First-principles data

Within GGA-PBEsol, SrP3 (C2/m) is found to have a computed bandgap of 0.30 eV.

Within DFT-LDA, PtTe (R-3m) is found to have a computed bandgap of 0.00 eV. Experiment gives PtTe (R-3m) a band gap of 0 eV (a metal, no gap).

Within DFT-LDA, Mg2GeSe4 (I-42m) is found to have a computed bandgap of 1.88 eV. Experimentally, Mg2GeSe4 (orthorhombic, Pnma) has a band gap of 2.02 eV (single crystal).

Within HSE, NbNiAl2 (Pmmn) (fixed NbNiCu2 cell) is found to have a computed bandgap of 0.00 eV.

Within HSE06+D3, AgNCO (P2_1/m) is found to have a computed bandgap of 4.48 eV.

Within GGA-PBEsol, Ga2AlAsSb2 (I-4m2) (-3% uniaxial strain along [110]) is found to have a computed bandgap of 0.00 eV.

gallium antimonide (P6_3mc) (fixed InSb cell) was studied in r2SCAN+SOC, where its computed bandgap equals 0.00 eV. When unstrained GaSb (zinc-blende, F-43m) is measured, the band gap is 0.68 eV (direct).

diyttrium carbide electride (biaxial ε_∥ = -1.6%, (0001) plane) was studied in HSE, where its computed bandgap equals 0.00 eV. In the lab, unstrained Y2C (R-3m) shows a band gap of 0 eV (metallic, no gap).

Ta5Co (P2/m) was studied in PBEsol+DMFT, where its computed bandgap equals 0.00 eV.

BeCd4Se2Te3 (Cm) was studied in PBE0, where its computed bandgap equals 2.09 eV.

alpha-selenium(IV) oxide was studied in HSE06+D3(BJ), where its computed bandgap equals 5.19 eV.

LuScTe2BrCl (Pmm2) was studied in DFT-LDA, where its computed bandgap equals 0.22 eV.

Pt2Au3 (R-3m) was studied in HSE, where its computed bandgap equals 0.00 eV.

Within vdW-DF2, Hf2N2Se (P-3m1) is found to have a computed bandgap of 0.67 eV.

Within HSE, Ir2AuZn3 (Cmmm) is found to have a computed bandgap of 0.00 eV.

Within HISS, WMoTaC3 (P-6) is found to have a computed bandgap of 0.00 eV.

SrAlLaIn (P4mm) was studied in HSE, where its computed bandgap equals 0.00 eV.

A15 Mo3Ir was studied in HSE, where its computed bandgap equals 0.00 eV. As measured, it has a band gap of 0 eV (a metal, no gap).

AgAl4 (C2/m) was studied in HSE, where its computed bandgap equals 0.00 eV.

Within GW (G0W0@r2SCAN), scheelite-type scandium vanadate (biaxial ε_∥ = -1.5%, (001) plane) is found to have a computed bandgap of 4.15 eV. In experiments on unstrained ScVO4 (I41/amd), the optical gap is 3.49 eV (77 K, lowest band of the luminescence excitation spectrum).

LaAuGa6 (P4/mmm) (biaxial ε_∥ = +2%, (100) plane) was studied in r2SCAN+rVV10, where its computed bandgap equals 0.00 eV.

AgGe2P3 (Cm) was studied in HSE (remark: doubtful), where its computed bandgap equals 0.29 eV.

silver chromite (Cmcm) was studied in PBEsol+DMFT, where its computed bandgap equals 1.85 eV. As measured, AgCrO2 (R-3m) has a band gap of 1.68 eV.

Within LAK, TaZrB4 (P6/mmm) is found to have a computed bandgap of 0.00 eV.